Computed values

crystal & space group & system & theory & remark & calculated E_g^dir [eV] & observed \\
\hline
wurtz-stannite CdCu₂S₄Si & - & - & B3LYP & - & 2.45 & band gap = 2.45 eV (orthorhombic) \\
Ti4O7 & P-1 & on the r2SCAN+U structure & r2SCANh & - & 0.95 & - \\
K₂S (potassium sulfide) & Fm3̄m & - & r²SCAN & - & 2.96 & - \\
RbCu2VS4 & Ama2 & on the r2SCAN structure & G0W0@r2SCAN & - & 2.09 & band gap = 1.45 eV (optical measurement) \\
In4Te3 & Pnnm & on the r2SCAN+rVV10 structure & HISS & - & 0.61 & band gap = 0.48 eV \\
zircon dysprosium vanadate & - & single point on the r2SCAN geometry & DD-RSH-CAM & 4f levels left out & 6.09 & band gap = 3.65 eV (powder, diffuse reflectance) \\
CdCsSe₃Sm & Cmcm & at the r2SCAN+rVV10 geometry & G0W0@HSE06 & 4f levels left out & 3.81 & band gap = 2.47 eV (single crystal, (010) face) \\
sulvanite Cu₃S₄V & - & single point on the r2SCAN geometry & mBJ & - & 1.51 & - \\
Re₂O₇ (rhenium(VII) oxide) & P2₁2₁2₁ & - & HSE06, corrected for spin-orbit coupling & it relaxed far from the starting structure & 4.23 & - \\
α-lithium oxide & - & single point on the r2SCAN geometry & r2SCANh & - & 7.05 & - \\
orthorhombic copper germanate & - & - & B3LYP & - & 4.33 & CuGeO3 (dehydrated dioptase type, R-3): band gap = 3.47 eV (powder, 300 K, UV-VIS reflectance) \\
AgRb₂S₄V & Fddd & at the r2SCAN+rVV10 geometry & evGW0 & - & 3.33 & - \\
GaS₉SbTb₄ & Aea2 & - & HSE06+D3 & 4f levels left out & 3.13 & band gap = 2.44 eV (orthorhombic) \\
marcasite-type ruthenium diphosphide & Pnnm & single point on the r2SCAN geometry & G0W0@r2SCAN & - & 1.38 & - \\
I₃KO₁₃V₂ & Ima2 & single point on the r2SCAN geometry & CAM-B3LYP & - & 5.76 & - \\
Ca5(PO4)3F & P63/m & - & vdW-DF2 & - & 5.37 & - \\